Q: What does PBE give for Pb2ZnSTe2 (space group No. 156)?
A: The density ρ is 5.887 g/cm³, the mean distance to the closest neighbouring atom is 2.800 Å, the lattice parameter a is 4.156 Å, the unit cell dimension c is 14.47 Å and the mean distance d_avg of the 4 nearest atoms from the Pb site is 3.191 Å.

Task: estimate the SevenNet-0 (machine-learned potential) result for Lu2GaAlO6 (space group No. 8) (remark: without LO-TO splitting).
Answer: ω_max(Γ) 761 cm⁻¹

Task: estimate the PBEsol result for ordered Si0.5Ge0.25Sn0.25 (space group No. 115) ((001) biaxial strain, ε = +1%).
Answer: volume 24.3 Å^3/atom

Q: What does SCAN give for La2ScAlO6 (space group No. 225) (remark: doubtful: it includes the strain energy of another functional's geometry)?
A: The heat of formation is -3.76 eV atom⁻¹.

Q: What does mBJ give for Sr2BiNbO6 (space group No. 87) (at a pressure of 5 GPa)?
A: The hole conductivity effective mass (directional harmonic mean) is 0.436 mₑ.

Q: What does PBEsol give for Ag2InSn (space group No. 156) ((0001) biaxial strain, ε = +1.6%)?
A: The lattice parameter a is 3.193 Å, the unit cell dimension c is 19.32 Å, the density ρ is 8.746 g/cm³, the mean distance to the closest neighbouring atom is 2.939 Å, the shortest center-to-vertex distance in the Sn coordination polyhedron is 2.968 Å and the distance from tin to the furthest atom in its first coordination sphere is 3.447 Å.

Q: What does PET-MAD-S 1.6 (machine-learned potential) give for ordered Sn0.5Ge0.5S (space group No. 123)?
A: The lowest Γ-point phonon frequency excluding acoustic modes (imaginary reported as negative) is -166.4 cm⁻¹.

In the lab, NbO2 (I41/a) shows a density of 5.9 g/cm³ (single crystal, 293 K).
Task: estimate the PBE result for NbO2 (space group I41/amd).
Answer: density ρ 5.755 g/cm³, mean distance to the closest neighbouring atom 2.017 Å, lattice parameter a 4.033 Å, unit cell dimension c 8.862 Å and mean distance d_avg of the 6 nearest atoms from the Nb site 2.065 Å

Experimentally, HfO2 (tetragonal, P42/nmc) has a density of 10.01 g/cm³ (high-temperature phase).
Q: What does PBE give for anatase HfO2?
A: The density ρ is 8.108 g/cm³, the mean distance to the closest neighbouring atom is 2.078 Å, the lattice parameter a is 4.030 Å, the unit cell dimension c is 10.62 Å and the shortest Hf nearest-neighbor distance is 2.078 Å.

Q: What does LAK give for Cs6OBr4 (space group No. 167) (remark: doubtful)?
A: The hole conductivity effective mass (directional harmonic mean) is 7.335 mₑ.

Q: What does LDA give for Pt4GeV (space group P-6m2) (+2.4% biaxial strain in the (0001) plane, other dimensions held)?
A: The net magnetic moment μ is 0.21 μB/atom.

Experimentally, RbBe2BO3F2 (R32) at ambient pressure has a volume of 12.53 Å³/atom (293 K, diffraction).
Q: What does PET-OMat-S (machine-learned potential) give for RbBe2BO3F2 (space group No. 155) (at a pressure of 5 GPa)?
A: The volume is 11.5 Å^3/atom.

Experiment gives unstrained CdTe (F-43m) a volume of 34.01 Å³/atom (diffraction).
Task: estimate the r²SCAN result for cubic CdTe ((001) biaxial strain, ε = -3%).
Answer: volume 34.2 Å^3/atom

Q: What does TPSS give for HfTa2NbN4 (space group No. 65) (at a pressure of 6 GPa)?
A: The N(E) within ~0.2 eV of EF is 0.374 states/eV per atom.

Q: What does vdW-DF-cx give for ordered W0.5Mo0.5 (space group No. 65) ((100) biaxial strain, ε = -2%)?
A: The electronic density of states at the Fermi level N(EF) is 0.552 states/eV per atom and the average vF is 8.152 10⁵ m/s.

Task: estimate the PBE result for Ga2Al2As3Bi (space group No. 6).
Answer: lattice parameter a 7.253 Å, length of lattice vector b 4.188 Å, unit cell dimension c 7.275 Å, density ρ 5.000 g/cm³, mean distance to the closest neighbouring atom 2.525 Å and interaxial angle β in the conventional cell 109.5 degrees

Task: estimate the PBEsol result for BaSr2Nb3O9 (space group No. 123).
Answer: volume 13.1 Å^3/atom

Task: estimate the PBEsol result for a two-dimensional (2D) nanosheet of CoNiO4.
Answer: N(E) within ~0.2 eV of EF 0.430 states/eV per atom, spin polarisation in the vicinity of the Fermi level -93.03 % and maximum atom-resolved spin moment 0.720 μB

In the lab, Ni (Fm-3m) shows an ordered moment of 0.6 μB (for Ni, reduced to saturation at 0 K).
Q: What does WC give for fcc Ni?
A: The N(E) within ~0.2 eV of EF is 1.716 states/eV per atom, the average vF is 2.779 10⁵ m/s, the spin polarisation in the vicinity of the Fermi level is -79.16 % and the maximum atom-resolved spin moment is 0.637 μB.

Task: estimate the PBE result for ordered PbS0.5Se0.5 (space group No. 166).
Answer: heat of formation -0.56 eV atom⁻¹

Task: estimate the PBEsol result for CdZnTe2 (space group P3m1) (+1.6% biaxial strain in the (0001) plane, other dimensions held).
Answer: mean distance to the closest neighbouring atom 2.710 Å, shortest center-to-vertex distance in the Zn coordination polyhedron 2.647 Å and distance from zinc to the furthest atom in its first coordination sphere 2.709 Å

Task: estimate the PBE result for B2 ZrRu (at a pressure of 12 GPa).
Answer: N(E) within ~0.2 eV of EF 0.301 states/eV per atom, average vF 6.564 10⁵ m/s, isotropically averaged Drude plasma energy 5.167 eV and bulk resistivity × MFP, directional mean 14.76 10⁻¹⁶ Ω m²

Task: estimate the PBE0@PBE result for Li6CdCl8 (space group No. 225).
Answer: calculated lowest direct bandgap 6.440 eV

Task: estimate the PBEsol result for Li2TaNbO6 (space group R3) (-1.6% biaxial strain in the (0001) plane) (remark: doubtful).
Answer: average electron effective mass 1.39 mₑ

Q: What does PET-OMAD-S (machine-learned potential) give for InBi (space group No. 59) ((001) biaxial strain, ε = -3%)?
A: The energy relative to the unstrained structure is 13.69 meV per atom and the average in-plane stress (σxx + σyy)/2 (tensile > 0) is -1.675 GPa.

Task: estimate the MACE-MPA-0 (machine-learned potential) result for InAgZr2O6 (space group No. 121) (remark: without LO-TO splitting).
Answer: ω_max(Γ) 754 cm⁻¹

Task: estimate the PET-MAD-S 1.6 (machine-learned potential) result for Th2Ga (space group No. 140).
Answer: heat of formation -0.47 eV atom⁻¹

Q: What does r²SCAN give for Na2SnAs2 (space group No. 72) (remark: doubtful)?
A: The hole conductivity effective mass (directional harmonic mean) is 0.504 mₑ.

Task: estimate the MACE-MPA-0 (machine-learned potential) result for Mg7Zr (space group No. 225) (remark: without LO-TO splitting).
Answer: ω_max(Γ) 235 cm⁻¹

Q: What does MACE-MPA-0 (machine-learned potential) give for ordered KCl0.5Br0.5 (space group No. 166) ((0001) biaxial strain, ε = +1.6%)?
A: The energy relative to the unstrained structure is 1.516 meV per atom and the average in-plane stress (σxx + σyy)/2 (tensile > 0) is 0.431 GPa.

Q: What does MACE-MPA-0 (machine-learned potential) give for WMo7Ir5Pt3 (space group No. 6) (+2% [001] uniaxial strain)?
A: The energy relative to the unstrained structure is 6.603 meV per atom and the uniaxial normal stress (compression negative) is 6.895 GPa.

Q: What does PBEsol give for In3Ga2AlN6 (space group No. 156)?
A: The bulk elastic modulus is 157 GPa.